Computed values

| Formula | Symmetry | Case | Functional | Calculated band gap [eV] | experimental value |
|---|---|---|---|---|---|
| CaAgAl₄Ge₂ | R-3m | - | optB88-vdW | 0.00 | - |
| Cd5S3Te2 | I-4m2 | -2.25% uniaxial strain along [001] | rev-vdW-DF2 | 0.37 | CdS0.6Te0.4 (alloy): optical gap 1.54 eV (film, direct allowed transition, Tauc plot) |
| MgSO₄ (anhydrous magnesium sulfate) | Pmn2₁ | - | hybrid DFT (HSE06) | 7.81 | - |
| LaAg3Si2 | Cmmm | on the lattice of LaAg3Al2 | SOGGA | 0.00 | - |
| ZrCoZnIn | F-43m | - | r2SCAN-L | 0.00 | - |
| NiIr₂ | P-3m1 | - | LDA (VWN) | 0.00 | - |
| MgDyAlPb₂ | P3m1 | - | HISS | 0.00 | - |
| Ga₅P₂As₂Sb | R3m | +1% (10-10) biaxial strain | hybrid DFT (HSE06) | 0.35 | - |
| Pb3S2Br2 | C2/m | - | mBEEF | 1.91 | - |
| Zr₂S₃Te | P3m1 | - | hybrid DFT (HSE06) | 0.00 | - |
| Ga₂SeTe₂ | Imm2 | (001)-plane biaxial strain: +3%, cell clamped out of plane | hybrid DFT (HSE06) | 1.80 | unstrained Ga2SeTe2 (defect zincblende, vacancies without long-range order, F-43m): band gap 1.27 eV (optical transmission and reflectance) |
| SnGeSeTe | R3m | pressure: 1.5 GPa | DD-r2SCANH | 0.51 | - |